Computed values

compound  symmetry  system  theory  V/N [Å^3/atom]  measured
wurtzite magnesium telluride  -  -  r²SCAN  33.8  volume = 32.42 Å³/atom (diffraction)
Si1 Ta1  Pnma, No. 62  -  r²SCAN  15.1  -
Ac1 Au4 Zn6  P6̄m2, No. 187  -  r²SCAN  18.4  -
titanium monosilicide (TiSi)  Fm3̄m, No. 225  -  r²SCAN  16.5  -
N1 Ti1 V1  P4/nmm, No. 129  -  r²SCAN  11.0  -
Al1 B1 Ba1 O4  R3, No. 146  -  r²SCAN  13.5  -
Be1 Ga1 Os2  Fm3̄m, No. 225  spin-paired calculation  r²SCAN  12.4  -
B1 Cl2 O3 Rb1 Zn2  R32, No. 155  -  HSE  22.0  -
As8 Hg7 P8 W1  P1, No. 1  -  r2SCAN+rVV10  23.5  -
Cu5 Ga7 Sc1  Imm2, No. 44  -  r²SCAN  14.3  -
Sc7Cu2Te2  Imm2  -  r2SCAN+rVV10  21.9  -
B2 Hf2 Zn1  Cmmm, No. 65  -  r²SCAN  13.0  -